When Ba3 Ca4 Cl2 H12 (space group P-6) is calculated with hybrid DFT (HSE06), the computed minimum direct band gap is 4.42 eV and the computed band gap in the presence of spin-orbit coupling is 3.85 eV.
We ran hybrid DFT (HSE06) on Rb2ZnSe2 (space group Ibam) and found that its computed minimum direct band gap is 3.19 eV and its computed band gap in the presence of spin-orbit coupling is 3.06 eV.
When O1 S1 W1 (space group R3m) is calculated with hybrid DFT (HSE06), the computed minimum direct band gap is 2.68 eV.
When Bi2O3 (space group I213) (no spin) is calculated with hybrid DFT (HSE06), the computed minimum direct band gap is 3.36 eV and the volumetric mass density is 8.45 g/cm³. In the lab, Bi2O3 (bismite, P21/c) shows a density of 9 g/cm³. In the lab, Bi2O3 (β, tetragonal, P-421c) shows a band gap of 2.58 eV.
When As2 Te3 (space group Pnma) is calculated with hybrid DFT (HSE06), the computed minimum direct band gap is 0.67 eV. In the lab, As2 Te3 (monoclinic, C2/m) shows a band gap of 1.0 eV (0 K).
When Cu1 K1 (space group Fm-3m) (spin-restricted) is calculated with DFT (r2SCAN), the computed minimum direct band gap is 1.43 eV.
We ran hybrid DFT (HSE06) on Pb3O4 (space group P42/mbc) and found that its computed minimum direct band gap is 2.15 eV.
We ran hybrid DFT (HSE06) on As1 Be1 Br1 Cl2 Mg2 (space group P-3m1) and found that its computed minimum direct band gap is 2.51 eV.
When Br2 Sr1 (space group P-3m1) is calculated with hybrid DFT (HSE06), the computed minimum direct band gap is 5.51 eV and the computed band gap in the presence of spin-orbit coupling is 5.42 eV.
We ran hybrid DFT (HSE06) on α-Na3PO4 (space group P-421c) and found that its computed minimum direct band gap is 6.18 eV.
We ran hybrid DFT (HSE06) on O2 Te1 (space group I41/a) and found that its computed minimum direct band gap is 3.48 eV. As measured, O2 Te1 (alpha-O2 Te1 (paratellurite), P41212) has a smallest direct gap of 3.79 eV (powder, diffuse reflectance spectroscopy).
When Co2 O6 Zr1 (space group Pbcn) is calculated with hybrid DFT (HSE06), the computed minimum direct band gap is 1.10 eV.
When Ba6 O25 Sr4 V6 (space group P3) is calculated with hybrid DFT (HSE06), the computed minimum direct band gap is 3.84 eV.
When O4 Sb2 Zn1 (space group Pnma) is calculated with hybrid DFT (HSE06), the computed minimum direct band gap is 3.03 eV.
When K2 P2 Si1 (space group Ibam) is calculated with hybrid DFT (HSE06), the computed minimum direct band gap is 2.56 eV, the volumetric mass density is 2.05 g/cm³ and the energy relative to the most stable decomposition products is -113 meV/atom.
We ran hybrid DFT (HSE06) on B3AsP2 (space group Cmc21) and found that its computed minimum direct band gap is 1.81 eV and its computed band gap in the presence of spin-orbit coupling is 1.77 eV.
We ran hybrid DFT (HSE06) on Li2Mg3SnP4 (space group P-42m) and found that its computed minimum direct band gap is 1.85 eV and its computed band gap in the presence of spin-orbit coupling is 1.66 eV.
When Pb3TiO8 (space group P2/c) is calculated with hybrid DFT (HSE06), the computed minimum direct band gap is 1.59 eV and the computed band gap in the presence of spin-orbit coupling is 1.58 eV.
When Ba4Ni3O10 (space group Cmce) is calculated with hybrid DFT (HSE06), the computed minimum direct band gap is 1.94 eV.
When Ga1 Li1 Te2 (space group Pna21) is calculated with DFT (r2SCAN), the computed minimum direct band gap is 2.20 eV and the computed band gap in the presence of spin-orbit coupling is 1.71 eV. Experiment gives Ga1 Li1 Te2 (chalcopyrite, I-42d) a band gap of 2.31 eV and a band gap of 2.41 eV (single crystal, 298 K).
When BeCN2 (space group I-4m2) is calculated with hybrid DFT (HSE06), the computed minimum direct band gap is 5.61 eV and the volumetric mass density is 2.15 g/cm³.
We ran hybrid DFT (HSE06) on Ca3AgAlAs2Se2 (space group Cc) and found that its computed minimum direct band gap is 2.30 eV, its computed band gap in the presence of spin-orbit coupling is 2.23 eV, its volumetric mass density is 4.11 g/cm³ and its energy relative to the most stable decomposition products is 176 meV/atom.
We ran hybrid DFT (HSE06) on O6 Sc2 W1 (space group P212121) and found that its computed minimum direct band gap is 4.66 eV and its computed band gap in the presence of spin-orbit coupling is 4.51 eV.
We ran hybrid DFT (HSE06) on Ac2 Hf1 Mg1 Te6 (space group P21/c) and found that its computed minimum direct band gap is 1.58 eV.